First-principles data

WTaN₂ in Pmm2, no. 25 / DFT (PBEsol) / density of states within about 0.2 eV of the Fermi level 0.385 states/eV per atom / mean Fermi velocity 5.158 10⁵ m/s
BiCd₂PTe₆ in P31m, no. 157 / BLYP / density of states within about 0.2 eV of the Fermi level 0.530 states/eV per atom
Pt3Zn3Bi2 in Pmm2 / DFT (PBEsol) / density of states within about 0.2 eV of the Fermi level 0.402 states/eV per atom
AgO (silver monoxide) in P4₂/mmc, no. 131, under biaxial strain of +0.8% in the (001) plane / DFT (PBEsol) / density of states within about 0.2 eV of the Fermi level 0.430 states/eV per atom / mean Fermi velocity 3.676 10⁵ m/s / energy relative to the unstrained cell 0.443 meV/atom / mean in-plane stress, positive in tension 0.870 GPa
In₂O (indium(I) oxide) in Pn-3m, no. 224 / revPBE / density of states within about 0.2 eV of the Fermi level 0.486 states/eV per atom
CaFeO2 in P4/mmm / DFT (PBE) / density of states within about 0.2 eV of the Fermi level 0.457 states/eV per atom / mean Fermi velocity 3.766 10⁵ m/s / spin polarisation near the Fermi level -56.55 % / largest spin moment on one atom 2.502 μB
Re₂TaTi in Pmmm, no. 47, under biaxial strain of +1% in the (010) plane / revPBE / density of states within about 0.2 eV of the Fermi level 0.497 states/eV per atom
TaTe₂ (tantalum ditelluride) in P6₃/mmc, no. 194 / vdW-DF-cx / density of states within about 0.2 eV of the Fermi level 0.766 states/eV per atom
HfNbCN in R3m, no. 160, keeping the VHfCN lattice / DFT-LDA / density of states within about 0.2 eV of the Fermi level 0.289 states/eV per atom / mean Fermi velocity 7.554 10⁵ m/s
InBP₂ in R3m, no. 160, under biaxial strain of -1.5% in the (10-10) plane / DFT (PBE) / density of states within about 0.2 eV of the Fermi level 0.068 states/eV per atom / energy relative to the unstrained cell 4.920 meV/atom / mean in-plane stress, positive in tension -2.775 GPa
Ni₂CoSi₆ in P-3m1, no. 164, uniaxial strain ∥ [0001]: +1.2% / DFT (PBEsol) / density of states within about 0.2 eV of the Fermi level 0.184 states/eV per atom / uniaxial stress, positive in tension 3.229 GPa
Pd₂CaAs₂ in I4/mmm, no. 139 / DFT (PBEsol) / density of states within about 0.2 eV of the Fermi level 0.364 states/eV per atom
TaSe2, sheet, +2% uniaxial strain in its plane, at right angles to a shortest lattice vector, other dimensions held / DFT (PBE) / density of states within about 0.2 eV of the Fermi level 0.809 states/eV per atom / energy relative to the unstrained cell 4.234 meV/atom / uniaxial stress, positive in tension 1.937 N/m
MoTiN₂ in P6₃/mmc, no. 194, 4 GPa / DFT (PBEsol) / density of states within about 0.2 eV of the Fermi level 0.583 states/eV per atom
Cu2PbSnSe5 in P3m1 / DFT-LDA / density of states within about 0.2 eV of the Fermi level 0.587 states/eV per atom
TiVO4 in Cmmm, on the lattice of TiNbO4 / DFT (PBE) / density of states within about 0.2 eV of the Fermi level 0.506 states/eV per atom / spin polarisation near the Fermi level 99.99 % / largest spin moment on one atom 1.003 μB
NiCo₃Mn in R3m, no. 160, 6 GPa / DFT (PBEsol) / density of states within about 0.2 eV of the Fermi level 1.321 states/eV per atom / spin polarisation near the Fermi level -22.29 % / largest spin moment on one atom 1.528 μB
Bi₂FeCr in P-3m1, no. 164 / DFT (PBEsol) / density of states within about 0.2 eV of the Fermi level 1.296 states/eV per atom / mean Fermi velocity 2.580 10⁵ m/s / spin polarisation near the Fermi level -46.40 % / largest spin moment on one atom 2.719 μB
LaB₂C₂ in P4/mbm, no. 127, (001)-plane biaxial strain: +2%, cell clamped out of plane / DFT (PBE) / density of states within about 0.2 eV of the Fermi level 0.212 states/eV per atom / energy relative to the unstrained cell 16.23 meV/atom / mean in-plane stress, positive in tension 10.86 GPa
Fe2PtNi2 in Cm / DFT (PBE) / density of states within about 0.2 eV of the Fermi level 0.864 states/eV per atom / spin polarisation near the Fermi level -61.23 % / largest spin moment on one atom 2.751 μB
L21 SnCo₂Ta / LDA (VWN) (remark: doubtful: the smearing may have much effect on the result) / density of states within about 0.2 eV of the Fermi level 1.192 states/eV per atom / mean Fermi velocity 1.754 10⁵ m/s / spin polarisation near the Fermi level -47.97 % / largest spin moment on one atom 0.552 μB
cubic zirconium mononitride / r2SCAN meta-GGA / density of states within about 0.2 eV of the Fermi level 0.327 states/eV per atom / mean Fermi velocity 10.39 10⁵ m/s / Drude plasma energy (mean over directions) 8.903 eV / resistivity times mean free path, ρλ (mean over directions) 6.694 10⁻¹⁶ Ω m² [measured: ZrN (Fm-3m): plasma energy = 7.66 eV (film, 295 K, Drude-Lorentz fit to published optical spectra)]
Cd₂Zn in I4/mcm, no. 140 / DFT (PBE) / density of states within about 0.2 eV of the Fermi level 0.299 states/eV per atom
MoWGe₂Si₂ in Amm2, no. 38, under biaxial strain of +1% in the (001) plane / r2SCAN meta-GGA (remark: doubtful) / density of states within about 0.2 eV of the Fermi level 0.100 states/eV per atom